As2PdPtTm2 (P-4m2); PET-OMat-S (machine-learned potential); Hill shear modulus: 39.13 GPa; VRH Young's modulus: 104.4 GPa; elastic constant C11: 163.6 GPa; elastic constant C12: 63.97 GPa; elastic constant C13: 86.52 GPa; elastic constant C33: 141.8 GPa
HgZnS2 (P63mc); PET-OMat-S (machine-learned potential); Hill shear modulus: 22.68 GPa; VRH Young's modulus: 60.09 GPa; elastic constant C11: 83.48 GPa; elastic constant C12: 43.02 GPa; elastic constant C13: 38.60 GPa; elastic constant C33: 108.6 GPa
Mg2O8Ti3 (C2/m); SevenNet-l3i5 (machine-learned potential); Hill shear modulus: 39.93 GPa; VRH Young's modulus: 109.3 GPa; ν_VRH: 0.369; longitudinal wave velocity of the polycrystalline aggregate: 7.246 km s⁻¹; polycrystalline transverse sound velocity: 3.300 km s⁻¹; Debye characteristic temperature from elastic data: 495.7 K
ZrSPo (Pnma); rVV10; Hill shear modulus: 14.41 GPa; VRH Young's modulus: 37.15 GPa; ν_VRH: 0.288
CuCl2 (cupric chloride) (P2_1/c); rVV10; Hill shear modulus: 11.73 GPa; VRH Young's modulus: 30.36 GPa; maximum site-projected spin moment: 0.513 μ_B; ν_VRH: 0.295; vs lab value: CuCl2 (monoclinic layered, C2/m): ordered moment 0.5 μB (for Cu, 2 K, neutron powder diffraction)
Hg3ZnS4 (Amm2); DFT-PBEsol; Hill shear modulus: 18.30 GPa; VRH Young's modulus: 50.07 GPa; ν_VRH: 0.368; longitudinal wave velocity of the polycrystalline aggregate: 3.558 km s⁻¹; polycrystalline transverse sound velocity: 1.625 km s⁻¹; Debye characteristic temperature from elastic data: 189.5 K
RuPd3Ge4 (Pm); SevenNet-l3i5 (machine-learned potential); Hill shear modulus: 27.56 GPa; VRH Young's modulus: 76.70 GPa; ν_VRH: 0.392; longitudinal wave velocity of the polycrystalline aggregate: 4.125 km s⁻¹; polycrystalline transverse sound velocity: 1.742 km s⁻¹; Debye characteristic temperature from elastic data: 231.5 K
GaMn2Zn (P4/mmm); PET-OMat-S (machine-learned potential); Hill shear modulus: 63.55 GPa; VRH Young's modulus: 156.0 GPa; elastic constant C11: 161.7 GPa; elastic constant C12: 43.49 GPa; elastic constant C13: 76.37 GPa; elastic constant C33: 143.8 GPa
Li2GeTe3 (Imm2); PET-OMat-S (machine-learned potential); Hill shear modulus: 7.15 GPa; VRH Young's modulus: 19.38 GPa; ν_VRH: 0.354; longitudinal wave velocity of the polycrystalline aggregate: 2.753 km s⁻¹; polycrystalline transverse sound velocity: 1.308 km s⁻¹; Debye characteristic temperature from elastic data: 139.4 K
SrB6 (strontium hexaboride) (Pm-3m); DFT-PBEsol; Hill shear modulus: 111.6 GPa; VRH Young's modulus: 268.8 GPa; elastic constant C11: 427.4 GPa; elastic constant C12: 13.69 GPa; elastic constant C44: 71.87 GPa; ν_VRH: 0.204
Hg5ZnSTe5 (P3m1); Stillinger-Weber (force field); Hill shear modulus: 16.30 GPa; VRH Young's modulus: 43.90 GPa; elastic constant C11: 72.71 GPa; elastic constant C12: 38.54 GPa; elastic constant C13: 33.71 GPa; elastic constant C33: 71.89 GPa
Ag4Sn (R-3m); MACE-MPA-0 (machine-learned potential); Hill shear modulus: 14.26 GPa; VRH Young's modulus: 39.74 GPa; elastic constant C11: 85.56 GPa; elastic constant C12: 55.75 GPa; elastic constant C13: 46.52 GPa; elastic constant C33: 89.91 GPa
CdCu2S2SiTe2 (C2); SevenNet-0 (machine-learned potential); Hill shear modulus: 16.17 GPa; VRH Young's modulus: 44.12 GPa; ν_VRH: 0.364; longitudinal wave velocity of the polycrystalline aggregate: 3.844 km s⁻¹; polycrystalline transverse sound velocity: 1.775 km s⁻¹; Debye characteristic temperature from elastic data: 207.1 K
Al2Mg3S5Se (R3); SevenNet-l3i5 (machine-learned potential); Hill shear modulus: 17.90 GPa; VRH Young's modulus: 46.73 GPa; elastic constant C11: 63.62 GPa; elastic constant C12: 27.34 GPa; elastic constant C13: 26.93 GPa; elastic constant C33: 70.64 GPa
As2Na5Rb (Immm); DFT-PBEsol; Hill shear modulus: 6.44 GPa; VRH Young's modulus: 16.96 GPa; ν_VRH: 0.316; longitudinal wave velocity of the polycrystalline aggregate: 3.213 km s⁻¹; polycrystalline transverse sound velocity: 1.665 km s⁻¹; Debye characteristic temperature from elastic data: 176.1 K
HfNb3O6 (R-3); PET-OMat-S (machine-learned potential); Hill shear modulus: 63.31 GPa; VRH Young's modulus: 165.4 GPa; elastic constant C11: 231.4 GPa; elastic constant C12: 109.6 GPa; elastic constant C13: 96.08 GPa; elastic constant C33: 215.3 GPa
CdHgMn2S4 (I-42m); MACE-MPA-0 (machine-learned potential); Hill shear modulus: 13.39 GPa; VRH Young's modulus: 36.94 GPa; elastic constant C11: 57.88 GPa; elastic constant C12: 46.97 GPa; elastic constant C13: 45.14 GPa; elastic constant C33: 68.07 GPa
Co2Gd2Mg3 (C2/m); MACE-MPA-0 (machine-learned potential); Hill shear modulus: 22.03 GPa; VRH Young's modulus: 57.95 GPa; ν_VRH: 0.315; longitudinal wave velocity of the polycrystalline aggregate: 3.797 km s⁻¹; polycrystalline transverse sound velocity: 1.972 km s⁻¹; Debye characteristic temperature from elastic data: 237.6 K
Ti4AuAsN2 (P-6m2); MACE-MPA-0 (machine-learned potential); Hill shear modulus: 71.71 GPa; VRH Young's modulus: 188.4 GPa; elastic constant C11: 269.9 GPa; elastic constant C12: 107.3 GPa; elastic constant C13: 128.0 GPa; elastic constant C33: 249.4 GPa
Ti6IrPt (Pm-3); SevenNet-l3i5 (machine-learned potential); Hill shear modulus: 38.84 GPa; VRH Young's modulus: 108.3 GPa; elastic constant C11: 231.8 GPa; elastic constant C12: 141.5 GPa; elastic constant C44: 35.12 GPa; ν_VRH: 0.395
CInNb3 (Cmcm); PET-OMat-S (machine-learned potential); Hill shear modulus: 44.61 GPa; VRH Young's modulus: 122.0 GPa; ν_VRH: 0.368; longitudinal wave velocity of the polycrystalline aggregate: 5.113 km s⁻¹; polycrystalline transverse sound velocity: 2.339 km s⁻¹; Debye characteristic temperature from elastic data: 308.2 K
CuSb2Sn (I-42d); PET-OMAD-S (machine-learned potential); Hill shear modulus: 5.52 GPa; VRH Young's modulus: 15.98 GPa; elastic constant C11: 53.94 GPa; elastic constant C12: 49.63 GPa; elastic constant C13: 50.02 GPa; elastic constant C33: 57.94 GPa
BiCsNa2 (Fm-3m); PBEsol+D3; Hill shear modulus: 10.51 GPa; VRH Young's modulus: 26.25 GPa; elastic constant C11: 36.49 GPa; elastic constant C12: 7.86 GPa; elastic constant C44: 8.53 GPa
NiAu2 (Cmcm); EAM (force field); Hill shear modulus: 36.25 GPa; VRH Young's modulus: 101.0 GPa; frequency of the highest optical mode at Γ in the computed cell: 172.5 1/cm; ΔE relative to the I4/mmm configuration: 6.024 meV per atom; ν_VRH: 0.393; longitudinal wave velocity of the polycrystalline aggregate: 3.528 km s⁻¹
B2Ni5Pd (Immm); MACE-MPA-0 (machine-learned potential); Hill shear modulus: 64.29 GPa; VRH Young's modulus: 171.8 GPa; ν_VRH: 0.337; longitudinal wave velocity of the polycrystalline aggregate: 5.595 km s⁻¹; polycrystalline transverse sound velocity: 2.777 km s⁻¹; Debye characteristic temperature from elastic data: 423.8 K
LiScTiCoCu2Al3 (Pm); PET-OMat-S (machine-learned potential); Hill shear modulus: 48.12 GPa; VRH Young's modulus: 123.7 GPa; ν_VRH: 0.285; longitudinal wave velocity of the polycrystalline aggregate: 5.924 km s⁻¹; polycrystalline transverse sound velocity: 3.247 km s⁻¹; Debye characteristic temperature from elastic data: 438.7 K
AuFe4Ta (F-43m); MACE-MPA-0 (machine-learned potential); Hill shear modulus: 91.52 GPa; VRH Young's modulus: 236.9 GPa; elastic constant C11: 303.2 GPa; elastic constant C12: 136.2 GPa; elastic constant C44: 97.32 GPa; ν_VRH: 0.294
CoSb2O6 (cobalt antimonate) (P-31m); DFT-PBEsol; Hill shear modulus: 58.77 GPa; VRH Young's modulus: 155.4 GPa; elastic constant C11: 292.4 GPa; elastic constant C12: 159.5 GPa; elastic constant C13: 83.31 GPa; elastic constant C33: 165.0 GPa
Ba2Sr2SiGeS8 (Pm); PET-OMAD-S+D3(BJ) (machine-learned potential); Hill shear modulus: 18.00 GPa; VRH Young's modulus: 46.84 GPa; ν_VRH: 0.301; longitudinal wave velocity of the polycrystalline aggregate: 3.990 km s⁻¹; polycrystalline transverse sound velocity: 2.127 km s⁻¹; Debye characteristic temperature from elastic data: 245.1 K
F5Pb2Tl (I4/mmm); vdW-DF3-opt2; Hill shear modulus: 14.36 GPa; VRH Young's modulus: 37.53 GPa; elastic constant C11: 96.23 GPa; elastic constant C12: 40.78 GPa; elastic constant C13: 8.74 GPa
AgPd2Zn (P4/mmm), relaxed from Cmmm; PET-MAD-S 1.6 (machine-learned potential); Hill shear modulus: 32.68 GPa; VRH Young's modulus: 90.55 GPa; energy relative to the Fm-3m phase: 5.48 meV per atom; ν_VRH: 0.385; longitudinal wave velocity of the polycrystalline aggregate: 4.071 km s⁻¹; polycrystalline transverse sound velocity: 1.759 km s⁻¹
CdPd6Sb (P4/mmm); PET-OMAD-S (machine-learned potential); Hill shear modulus: 50.62 GPa; VRH Young's modulus: 137.5 GPa; elastic constant C11: 247.2 GPa; elastic constant C12: 99.32 GPa; elastic constant C13: 139.2 GPa; elastic constant C33: 205.8 GPa